* Cl4 Cs2 Mn1 [C2/m, #12], Bi atom occupying a Mn lattice site, substituted fraction x = 1/4: SOGGA calculated widest gap near the Fermi level 0.859 eV, calculated gap between filled and empty levels 0.036 eV
* Ga1 Se1 [P6̄m2, #187], Rh atom occupying a Ga lattice site (site 1 of 2), substituted fraction x = 1/16: HSE06+D3(BJ) calculated widest gap near the Fermi level 0.281 eV, calculated gap between filled and empty levels 0.000 eV; vs observed: undoped Ga1 Se1 (P-6m2): band gap 2.0 eV (300 K)